AlB2-type ZrB₂ by r²SCAN -> mean atomic volume 10 Å3/atom [experiment: volume = 10.18 Å³/atom (diffraction)]
Li₂LaTa₂O₇ (I4/mmm) by r²SCAN -> total magnetic moment per atom 0.0 μB/atom
BaZnO2 (P3121) by r2SCAN+rVV10, for one domain at 0 K -> absolute value of the piezoelectric charge constant d33 along the c axis 0.0 pC/N
LiScBe₄ (P6̄m2) by a learned potential, on a structure that the potential relaxed and DFT didn't -> volume of the MLFF-optimized structure without DFT optimization 11.26 Å3/atom, formation energy from a machine-learning potential on its own relaxed structure without DFT relaxation -0.008 eV/atom, MLIP energy above competing phases (MLIP-relaxed structure, no DFT relaxation) 145 meV/atom
In(NO₂)Cl₂ (C2/c) by rev-vdW-DF2 -> heat of formation -0.8 eV/atom
Cs₃PO₄ (I4̄2m) by r²SCAN -> heat of formation -2.3 eV/atom [experiment: Cs3PO4 (Pnma): formation enthalpy = -1909 kJ/mol, or -2.473 eV/atom (298 K)]
PbBi2O4 (Cmc21) by PBE -> mean atomic volume 21 Å3/atom
HfS₂ (Fd3̄m) by r²SCAN -> Fröhlich coupling constant for electrons 1.26, large-polaron binding energy Ep (electrons) 43.3 meV, hole Fröhlich coupling constant α 1.92, hole Fröhlich polaron binding energy E_pol 66.5 meV, mean LO-phonon energy ELO 34 meV, clamped-ion dielectric constant ε∞ for polaron modeling 7.41